First-principles data

Compound & Space group & Case & Theory & Remark & ω$_{max}$(Γ) [cm-1] & experiment \\
\hline
CdCl2 & - & sheet, +2% uniaxial strain in its plane, at right angles to a shortest lattice vector & PBE & without LO-TO splitting & 221 & - \\
LaPrV$_2$O$_6$ & P4/mmm, No. 123 & - & CHGNet 0.3.0 (machine-learned potential) & without LO-TO splitting & 533 & - \\
InGa3Te2Se2 & P3m1 & - & PBE+D3(BJ) & without LO-TO splitting & 277 & - \\
cubic Ag2O & Pn-3m & - & LDA & without LO-TO splitting & 603 & highest zone-centre phonon = 540 cm⁻¹ (powder, 300 K, far-infrared absorption) \\